Calculated properties

| Crystal | Symmetry | Case | Method | Remark | Result | measured |
|---|---|---|---|---|---|---|
| HfTaSnS6 | Cm | - | OFR2 | - | density of states within about 0.2 eV of the Fermi level 0.242 states/eV per atom | - |
| LiO2F | P42/ncm | - | r²SCAN+D3(BJ) | - | volume 12.7 Å³/atom | - |
| Sn2Cu | Fm-3m | lattice parameters set to IrSn2 values | PBEsol | - | bulk modulus 82 GPa | - |
| CdHgZn6Te8 | Cm | - | PBEsol | - | hole mass (harmonic mean over directions) 0.191 m_e | - |
| TaCo2 | I41/amd | - | EAM (force field) | - | volume 12.8 Å³/atom | TaCo2 (Fd-3m): volume 12.59 Å³/atom (diffraction) |
| CoMo | Pmma | - | LDA | - | volume 12.2 Å³/atom | - |
| Al3Ga3Sb2PAs3 | Cm | -1.5% axial strain in the [100] direction | PBEsol | - | volume 24.0 Å³/atom | - |
| V2NbMoC3 | R3m | - | MACE-MPA-0 (machine-learned potential) | without LO-TO splitting | highest zone-center phonon frequency 593 cm-1 | - |
| Sr4AuZn3 | Pmm2 | -3% biaxial strain in the (001) plane | PBEsol | - | density of states within about 0.2 eV of the Fermi level 0.731 states/eV per atom; mean in-plane stress, positive in tension -1.262 GPa | - |
| Cu2CeCd | P63/mmc | - | MACE-MPA-0 (machine-learned potential) | - | lowest optical phonon at the zone centre (negative if imaginary) 60.35 cm⁻¹ | - |
| SnPb5Se6 | P-3m1 | - | B3LYP | - | calculated smallest direct gap 1.061 eV | - |
| NbTaN2 | Pmm2 | ordered Pmm2 structure with 25% unlike-atom pairs | HSE06 | - | density of states within about 0.4 eV of the Fermi level 0.092 states/eV per atom | - |